Calculated properties

Compound  Space group  experimental value  Method  Volume [Å3/atom]
CsUSbO6  Imma  -  r²SCAN  17.3
A15 V<sub>3</sub>Ge  -  volume = 13.48 Å³/atom (diffraction)  r²SCAN  13.3
tetragonal CoMn<sub>2</sub>F<sub>6</sub>  P4<sub>2</sub>/mnm  -  r2SCAN+U  12.7
orthorhombic NaV<sub>2</sub>F<sub>6</sub>  Pmn2<sub>1</sub>  -  r²SCAN  12.6
tetragonal Nd<sub>3</sub>Ta<sub>2</sub>N<sub>6</sub>  I4/mmm  -  GGA-PBE  14.8
barium monoferrite (BaFe2S4)  I4/m  -  r2SCAN+rVV10  22.2
AgMo<sub>6</sub>S<sub>8</sub> Chevrel phase  -  -  r²SCAN  18.3
rhombohedral CoCrS<sub>2</sub>  R3m  -  r2SCAN+rVV10  15.8
trigonal MgZnO<sub>2</sub>  P3m1  -  r²SCAN  10.7
Tl3ScF6  P21/c  -  PBE0  19.9
orthorhombic AgAuSe  Pbcm  -  r2SCAN+rVV10  22.9
orthorhombic TiMo<sub>3</sub>BeB  Aem2  -  r²SCAN  12.6
hexagonal ThPtSi  P6<sub>3</sub>/mmc  -  r²SCAN  21.3
rhombohedral NiZrF<sub>6</sub>  R-3  -  r2SCAN+U  14.3
cubic K<sub>2</sub>FeIO<sub>6</sub>  Fm-3m  -  r2SCAN+U  12.1
monoclinic KCdAu<sub>3</sub>(CN)<sub>6</sub>  C2  KCdAu3(CN)6 (P312): volume = 19.70 Å³/atom (295 K, diffraction)  r²SCAN  19.8